compound; space group; system; method; remark; computed energy gap [eV]; experiment
NaAgGa2Te4; I-4; -; SCAN; -; 0.96; -
ferroelectric orthorhombic zirconium dioxide; -; -; DFT-HSE06; -; 5.50; ZrO2 (phase not stated): band gap 5.8 eV (indirect)
TiSiO4 (titanium orthosilicate); Cmmm; -; DFT (LDA); -; 0.98; -
CaCo2Si2; I4/mmm; -2.4% biaxial strain in the (001) plane; DFT (LDA); -; 0.00; -
Rb2AuCuSe2; C2/m; +2% uniaxial strain along [001], other dimensions held; DFT-HSE06; -; 2.41; -
Mg3BN3 (magnesium boron nitride); P4/mmm; P = 4 GPa; r2SCAN+rVV10; -; 0.57; -
CdI2-type nickel dioxide; -; uniaxially strained by -0.8% along [1-100]; vdW-DF2; doubtful: it relaxed to a cell whose proportions differ from the given one's by over 8%; 0.74; -
Ge3Si4C7; R3m; -; DFT-HSE06; -; 2.66; -
Sn3SSe5; R3; +3.6% shear strain between [1-100] and [11-20]; r2SCAN+rVV10; -; 0.81; unstrained Sn3SSe5 (alloy, P-3m1): optical gap 1.41 eV (300 K, piezoreflectance)
IrSb3; Im-3; -2.4% biaxial strain in the (111) plane, other dimensions held; DFT-HSE06; -; 0.89; -
GaCoRuTi; F-43m; -; DFT-HSE06; doubtful; 0.46; -
V3In; Pm-3n; at 6 GPa; SG4; -; 0.00; V3In (A15, Pm-3n) at ambient pressure: band gap 0 eV (a metal, no gap)
In2AgAsSe2; I-4m2; -; DFT-HSE06; -; 0.57; -
Au2PtY; P4/mmm; -; DFT-r2SCAN; -; 0.00; -
GaAuTi; F-43m; -; MS2; -; 0.63; -
TaPd2; Immm; -2.25% biaxial strain in the (100) plane, other dimensions held; DFT-HSE06; -; 0.00; -
AlGa3P2Bi2; C2; -; DFT-HSE06; -; 0.77; -
ZnAuCsTeSe; C2/m; -; BEEF-vdW; -; 1.78; -
ZnN2F2; C2/m; -; PBE0; -; 8.12; -
SnBi4S7; P-3m1; -2.4% uniaxial strain along [11-20]; PBE0; -; 1.58; -
Cd2STe; Pmn21; P = 1.5 GPa; DFT-HSE06; -; 1.28; -
Lu2C3N6; C2/m; constrained to the Y2C3N6 lattice; B3PW91; -; 4.02; -
AlMo; P4/mmm; -; DFT-HSE06; -; 0.00; -
HgSbP; Cm; +1.6% uniaxial strain along [010], other dimensions held; HSE12s; -; 0.00; -
ZnNiNa2O4; P2/m; -; HISS; doubtful; 1.84; -
PbSnMg2S2Se2; Cm; uniaxially strained by -1% along [001]; DFT-r2SCAN; -; 1.30; -
Ti4WC5; I4/m; -; DFT-r2SCAN; -; 0.00; -
Pd3Si2; R-3m; -2.4% (0001) biaxial strain; DFT-HSE06; -; 0.00; -
Cu2Sr; I41/amd; -; DFT-HSE06; -; 0.00; -
Al3IrLa; I4mm; constrained to the LaIrGa3 lattice; DFT (LDA); -; 0.00; -
2H-molybdenum ditelluride; -; uniaxially strained by -1% along [1-100]; DFT (LDA); -; 0.64; unstrained MoTe2 (2H, P63/mmc): band gap 0.88 eV (300 K, infrared measurement at ambient conditions)
Al6Co4NbTa; I4/mmm; -1% (100) biaxial strain; BEEF-vdW; -; 0.00; -